Calculated properties

| Formula | Space group | Case | observed | Method | Remark | Result |
|---|---|---|---|---|---|---|
| calcite-type FeBO3 | R-3c, No. 167 | no spin | - | GGA-PBEsol | - | electronic DOS in a window of about ±0.2 eV centered on the Fermi energy 0.880 states/eV per atom; ΔE relative to the FM-initialized calculation 103.3 meV per Fe atom |
| Sr3Fe2TeO9 | P-3m1, No. 164 | - | - | PBE+U | - | magnetic moment per atom 0.00 Bohr magnetons per atom |
| Cd3ZnTe2Se2 | Pm, No. 6 | -1.5% biaxial strain in the (001) plane | - | GGA-PBEsol | - | maximum first-shell bond length around selenium 2.653 Å; strain component in the direction normal to (001) 1.518 % |
| SiO2 | C2221 | -2% biaxial strain in the (001) plane | - | CHGNet 0.3.0 (machine-learned potential) | - | strain-induced change in total energy 2.263 meV per atom; average in-plane normal stress (+ tensile, − compressive) -1.177 GPa |
| NiAs-type MoN | P63/mmc | -1.6% biaxial strain in the (11-20) plane | - | GGA-PBEsol | doubtful | strain-induced change in total energy 12.58 meV per atom |
| Pd2Ni6GeSi3 | Pm, No. 6 | - | - | SevenNet-l3i5 (machine-learned potential) | without LO-TO splitting | highest phonon wavenumber at q = 0 (without LO–TO splitting) 378 1/cm |
| cubic perovskite PbZrO3 | - | - | - | DFT-LDA | - | effective mass of electrons 0.26 m₀ |
| barium tin titanium oxide Ba2SnTiO6 | Fm-3m, No. 225 | -2% uniaxial strain along [001] | - | MACE-MPA-0 (machine-learned potential) | - | strain-induced change in total energy 3.892 meV per atom; uniaxial normal stress (compression negative) -4.659 GPa |
| gallium aluminum arsenide GaAlAs2 | R3m, No. 160 | on the lattice of GaAlP2 | - | GGA-PBE | - | calculated energy band gap 1.25 eV |
| zirconium silicide Zr2Si | I4/mcm, No. 140 | +4.5% biaxial strain in the (001) plane, other dimensions held | - | GGA-PBEsol | - | electronic DOS in a window of about ±0.2 eV centered on the Fermi energy 0.499 states/eV per atom; strain-induced change in total energy 68.81 meV per atom; average in-plane normal stress (+ tensile, − compressive) 11.97 GPa |
| A15 Mo3Os | - | - | volume 15.33 Å³/atom (diffraction) | GGA-PBE | - | cell volume per atom 15.5 Å^3/atom |
| Mo4SSe7 | P3m1, No. 156 | - | - | GFN1-xTB (tight binding) | doubtful: it relaxed to a cell whose proportions differ from the given one's by over 8% | calculated minimum direct energy gap 0.694 eV |
| wurtzite MgTe | P63mc | +2.4% uniaxial strain along [0001] | unstrained MgTe (β, wurtzite, P63mc): band gap 3.49 eV (direct) | HSE06@PBE | - | calculated minimum direct energy gap 3.004 eV |
| TaNbO4 | Cmmm | at 5 GPa | - | GGA-PBEsol | - | electronic DOS in a window of about ±0.2 eV centered on the Fermi energy 0.458 states/eV per atom |
| In5Al3P4As4 | Cm, No. 8 | - | - | HSE | - | calculated energy band gap 1.51 eV |
| NaCl-type YAs | - | - | volume 24.21 Å³/atom (diffraction) | GGA-PBE | - | cell volume per atom 24.8 Å^3/atom |